Q: What does PBEsol give for rutile SnO2?
A: The B_0 is 190 GPa.
As measured, SnO2 (P42/mnm) has a bulk modulus of 203 GPa (polycrystal, ultrasonic).

Q: What does r²SCAN give for CoTa in Pm-3m (-3% biaxial strain parallel to (001), zero out-of-plane strain) (remark: not the ground state)?
A: The net magnetization is 0.91 Bohr magnetons per atom.

Q: What does r2SCAN50 give for Al5InAs3P3 in P3m1?
A: The calculated band gap E_g is 3.40 eV.

Task: estimate the PBEsol result for ZrHf3O8 in R-3m (external pressure of 15 GPa) (remark: doubtful: two programs disagree under PBEsol).
Answer: m_e* 0.90 m₀

Task: estimate the r²SCAN result for Ni3Sb2 in Ibam.
Answer: lattice constant a 6.125 Å, unit cell dimension b 10.40 Å, lattice constant c 4.936 Å, D_calc 8.863 g/cm³, avg. NN distance r_NN 2.499 Å and minimum first-shell coordination distance d_min of Ni 2.468 Å

Task: estimate the HSE06 result for Ti3C2 in P-3m1.
Answer: volume 11.9 Å3/atom

Q: What does SCAN+rVV10 give for Pt4TiS4Se6 in P3m1 (remark: doubtful: it includes the strain energy of another functional's geometry)?
A: The E_form is -0.70 eV atom⁻¹.

Task: estimate the HSE06 result for BaZrN2 in I-42d.
Answer: volume 19.3 Å3/atom

Q: What does HSE06@PBE give for SnPbO3 in P4mm?
A: The calculated E_g^dir is 3.925 eV.
When SnPbO3 (Fd-3m) is measured, the band gap is 2.8 eV (powder, UV-vis diffuse reflectance).

Task: estimate the PBEsol result for Zn3SrBa3Cl14 in P31m.
Answer: m_e* 0.42 m₀

Task: estimate the r2SCAN+D3(BJ) result for GaInS3 in Cmc21.
Answer: m_h* (harmonic average over directions) 0.804 m₀

Q: What does r2SCAN+D3(BJ) give for Ga3In5Se8 in P3m1?
A: The calculated band gap E_g is 0.88 eV.

Task: estimate the HSE06 result for VHfS3Te in P3m1 (biaxially strained by -3% in the (0001) plane) (remark: doubtful: the k-mesh, or the interpolation on it, may be too coarse).
Answer: net magnetization 0.24 Bohr magnetons per atom

Task: estimate the PBEsol result for Hg3BeS4 in I-42m.
Answer: B_0 68 GPa

Task: estimate the r²SCAN result for SnSi4CGe4 in I-4m2 (+4.5% shear, axes [110] and [001]).
Answer: electronic DOS in a window of about ±0.2 eV centered on the Fermi energy 0.133 states/eV per atom, ΔE vs. the undeformed cell 8.474 meV atom⁻¹ and shear stress σ_s 3.027 GPa

Q: What does r²SCAN give for Pt3Al in Pm-3m?
A: The volume is 14.7 Å3/atom.